Calculated properties

Formula  Space group  Method  Formation enthalpy [eV per atom]  experiment
Al2Mg3Se6  #166  DFT-HSE06  -1.22  -
AlVO4  P-1  r²SCAN+U  -2.79  -
O2Pb3Sr9  #164  DFT-r2SCAN  -1.30  -
Bi3Na25O18  #147  r²SCAN+rVV10  -1.33  -
tin telluride  #62  optB86b-vdW  -0.27  SnTe (Fm-3m): formation enthalpy = -0.314 eV per atom (give or take 0.043, at 298 K, by mass spectrometry of the vapour)
Cu2HfGa  P63/mmc  DFT-PBEsol  -0.33  -
Al2MgN4Si  #121  DFT-r2SCAN  -1.47  -
F6HfNi  #225  DFT-HSE06  -3.42  -
Ca2O4Zr  #55  r²SCAN+rVV10  -3.55  -
Pd3Ag6Au2  P-1  DFT-r2SCAN  -0.09  -
NbIn  P4/mmm  DFT-r2SCAN  -0.03  -
AgAl2CuS4  #82  r²SCAN+rVV10  -0.92  -
BiO4Sc  #13  r²SCAN+rVV10  -2.21  -
Li3O8Sc5  #115  DFT-r2SCAN  -3.21  -
Ag6In2Zn  #63  DFT-r2SCAN  -0.03  -
FeSe3Ta  #11  r²SCAN+rVV10  -0.70  -